First-principles data

monoclinic Al4 Ge4 Lu1 Sr1 (P2/m)
functional: DFT-PBE
density of states within about 0.2 eV of the Fermi level: 0.211 states/eV per atom

arsenopyrite-type cobalt diantimonide
functional: DFT-PBEsol
calculated band gap: 0.00 eV
lab value: band gap = 0.17 eV (thermal gap)

InAuO (Cmme)
functional: revPBE
volume: 22.3 Å³ per atom

rhombohedral Fe3 Na4 Ni1 O8 (R-3m)
functional: PBE+U
energy of formation: -1.69 eV per atom

Zintl phase sodium thallide, +3% (110) biaxial strain, out-of-plane dimension fixed
functional: DFT-PBEsol
density of states within about 0.2 eV of the Fermi level: 0.470 states/eV per atom
mean Fermi velocity: 6.261 10⁵ m/s

monoclinic Al3 As2 Ga1 Sb2 (Pm), ε = +2% along [010], all other strain components zero
functional: DFT-r2SCAN
remark: without LO-TO splitting
top optical phonon: 348 cm⁻¹

B1 zinc oxide
functional: DFT-PBE
energy of formation: -1.54 eV per atom
lab value: ZnO (hexagonal, P63mc): formation enthalpy = -350.5 kJ/mol (298 K)

Mg2ZnO3 (P63mc)
functional: DFT-PBEsol
energy relative to the P3m1 order with 17% unlike pairs: -2.657 meV/atom

trigonal Mn1 N1 Sb1 Sn1 (P3m1)
functional: MACE-MPA-0 (machine-learned potential)
lowest optical phonon at the zone centre (negative if imaginary): 51.23 cm⁻¹

monoclinic Ge2 Hg3 Mg1 Se8 (C2), biaxially strained by +0.8% in the (001) plane
functional: PBEsol+D3(BJ)
volume: 25.2 Å³ per atom

tetragonal C2 Nb1 Ta1 (P4/mmm)
functional: RPBE
density of states within about 0.2 eV of the Fermi level: 0.343 states/eV per atom
mean Fermi velocity: 8.379 10⁵ m/s

hafnium diselenide, free-standing 2D crystal
functional: DFT-r2SCAN
ionization potential: 5.91 eV

SrTl (Pm-3m), +1.2% biaxial strain in the (001) plane
functional: DFT-PBEsol
calculated band gap: 0.00 eV

monoclinic As3 Sb1 (Pm), under an applied pressure of 0.5 GPa
functional: DFT (LDA)
volume: 22.6 Å³ per atom

monoclinic Ge1 Pt8 Si7 (Pm)
functional: DFT-r2SCAN
remark: doubtful: it includes the strain energy of another functional's geometry
energy of formation: -0.66 eV per atom

orthorhombic Hf1 O8 Si1 Zr2 (Pmm2)
functional: DFT-PBE
density: 6.530 g/cm³
mean distance to the nearest neighbour: 1.990 Å
lattice constant a: 3.485 Å
lattice constant b: 3.514 Å
lattice constant c: 10.74 Å
mean distance from the Si site to its 4 nearest neighbours: 1.917 Å

monoclinic Co1 Ge1 Ni1 Si1 (P2₁)
functional: DFT (LDA)
remark: doubtful: it includes the strain energy of another functional's geometry
energy of formation: -0.43 eV per atom

tetragonal BST50 (P4/mmm), ε = +1.5% along [001], all other strain components zero
functional: DFT-PBE
mean distance to the nearest neighbour: 2.157 Å
shortest distance from Ba to its first shell of neighbours: 2.816 Å
longest distance from Ba to its first shell of neighbours: 2.881 Å

CoNiSi4 (P4/mmm), -1% biaxial strain in the (001) plane
functional: GFN1-xTB (tight binding)
volume: 14.1 Å³ per atom

TiPt2Se6 (P-3m1), -2.4% biaxial strain in the (0001) plane
functional: GFN1-xTB (tight binding)
calculated band gap: 0.00 eV

titanium dioxide-B, uniaxial strain ∥ [010]: -2%
functional: GFN1-xTB (tight binding)
volume: 10.5 Å³ per atom
lab value: unstrained TiO2 (P42/mnm): volume = 10.39 Å³/atom (300 K, diffraction)

orthorhombic indium oxybromide (Pmmn), uniaxial strain ∥ [010]: +3%
functional: MS2
calculated band gap: 2.29 eV

cubic niobium (Fm-3m)
functional: DFT-PBE
volume: 18.8 Å³ per atom
lab value: Nb (Im-3m): volume = 18.56 Å³/atom (diffraction)

cubic Bi1 Lu1 Pt1 (P-43m)
functional: PET-OMAD-S (machine-learned potential)
energy of formation: -0.76 eV per atom

hexagonal Co5 Pd3 (P-6m2), uniaxial strain ∥ [0001]: +0.5%
functional: DFT-PBE
net moment: 1.19 μB per atom

orthorhombic Al1 As2 Ga6 In1 Sb6 (Imm2), uniaxial strain ∥ [010]: -1.6%
functional: PET-OMat-S+D3(BJ) (machine-learned potential)
energy relative to the unstrained cell: 1.729 meV/atom
uniaxial stress, positive in tension: -1.240 GPa

hexagonal Hg1 Se2 Zn1 (P6₃mc)
functional: PET-MAD-S 1.6 (machine-learned potential)
lowest optical phonon at the zone centre (negative if imaginary): 22.41 cm⁻¹

Bi1 Ge1 In1 Te4, free-standing 2D crystal, both in-plane lattice constants changed by +0.5%
functional: DFT-PBE
remark: doubtful
electron affinity: 4.51 eV

monoclinic Bi2 Sb4 Se2 Te7 (Cm), biaxially strained by -3% in the (100) plane
functional: PET-MAD-S 1.6+D3(BJ) (machine-learned potential)
volume: 30.8 Å³ per atom

α-MnAs (P63/mmc)
functional: DFT-PBE
energy of formation: -0.22 eV per atom
lab value: formation enthalpy = -57 kJ/mol (hexagonal, 298 K)

hexagonal Ba1 H1 Si1 Y1 (P-6m2)
functional: PET-OMat-S (machine-learned potential)
bulk modulus: 42 GPa

monoclinic Si7 Sn5 (Cm)
functional: PET-MAD-S 1.6 (machine-learned potential)
shear modulus (Hill average): 35.27 GPa
Young's modulus (Hill average): 88.94 GPa
Poisson's ratio (Hill average): 0.261
Vickers hardness (empirical estimate): 5.326 GPa
longitudinal speed of sound in a polycrystal: 5.077 km/s
transverse speed of sound in a polycrystal: 2.887 km/s